{"formula": "C₄H₅N₃O₂", "sg": "P1", "case": "at 2 gigapascals", "xc": "HSE06+D3", "volume [Å³/atom]": 8.6, "experimental value": "C4H5N3O2 (P1) at ambient pressure: volume 9.69 Å³/atom (105 K, diffraction)"}
{"formula": "Ca₃HfO₇Sn", "sg": "I4mm", "xc": "WC", "remark": "doubtful: it includes the strain energy of another functional's geometry", "formation energy [eV/atom]": -2.86}
{"formula": "C₄Ta₃Zr", "sg": "Pm3̄m", "xc": "MS2", "volume [Å³/atom]": 11.4}
{"formula": "Fe₃Re₁₃", "sg": "Amm2", "xc": "MACE-MPA-0 (machine-learned potential)", "bulk modulus [GPa]": 278}
{"formula": "NbIr2Co", "sg": "P4/mmm", "xc": "PET-OMat-S (machine-learned potential)", "volume [Å³/atom]": 14.2}
{"formula": "Y8Te3", "sg": "R-3m", "case": "at 2 GPa", "xc": "GGA-PBEsol", "calculated band gap [eV]": 0.00}
{"formula": "Mo₂O₈W", "sg": "P3̄m1", "xc": "LDA (VWN)", "density of states within about 0.4 eV of the Fermi level [states/eV per atom]": 0.279}
{"formula": "CrSbZr", "sg": "Pnma", "xc": "SevenNet-l3i5 (machine-learned potential)", "volume [Å³/atom]": 19.2}
{"formula": "Al2GaN2As", "sg": "I4mm", "xc": "r²SCAN", "volume [Å³/atom]": 12.5}
{"formula": "Ag9Zn", "sg": "P4/m", "xc": "GGA-PBEsol", "formation energy [eV/atom]": -0.01}
{"formula": "Fe₇ScZr", "sg": "Cm", "xc": "GGA-PBEsol", "net magnetic moment [μB/atom]": 1.44}
{"formula": "C₁₂H₁₄N₄O₆Zn", "sg": "P1̄", "case": "at 1 gigapascals", "xc": "DSH", "calculated smallest direct gap [eV]": 6.057}